First-principles data

When orthorhombic sodium aluminium hydride (NaAlH4) (Cmcm) (on the lattice of NaGaH4) is calculated with GAM (remark: without LO-TO splitting), the ω_max(Γ) is 1813 1/cm. Experimentally, unstrained NaAlH4 (I41/a) has a highest zone-centre phonon of 1762 cm⁻¹ (Raman).
When orthorhombic Hf2CoSn3 (Cmmm) is calculated with LDA, the ΔEf is -0.11 eV atom⁻¹.
When orthorhombic Ca4Bi6O13 (Amm2) (at 5 GPa) is calculated with HSE06, the lowest zone-centre optic mode frequency (negative when imaginary) is 50.98 1/cm.
When rhombohedral BaCuZnSn (R3m) (on the lattice of BaCuZnAl) is calculated with PBEsol, the average DOS within approximately ±0.2 eV of the Fermi level is 0.599 states/eV per atom and the Fermi velocity averaged over the Fermi surface is 4.316 10⁵ m/s.
We ran PBEsol on triclinic TlHSnF6 (P1) and found that its bulk modulus B0 is 8 GPa.
When tetragonal VGeSb (I4mm) is calculated with HSEsol, the cell volume per atom is 16.2 Å³ per atom.
We ran r2SCAN on Nb5Mo3 (P4/mmm) (+1% biaxial strain in the (100) plane) and found that its average DOS within approximately ±0.2 eV of the Fermi level is 0.797 states/eV per atom, its ΔE vs. the undeformed cell is 4.500 meV per atom and its mean biaxial stress (tension positive) is 3.921 GPa.
When monoclinic K2CdBr2Cl2 (C2/m) is calculated with LAK, the theoretical bandgap is 4.10 eV.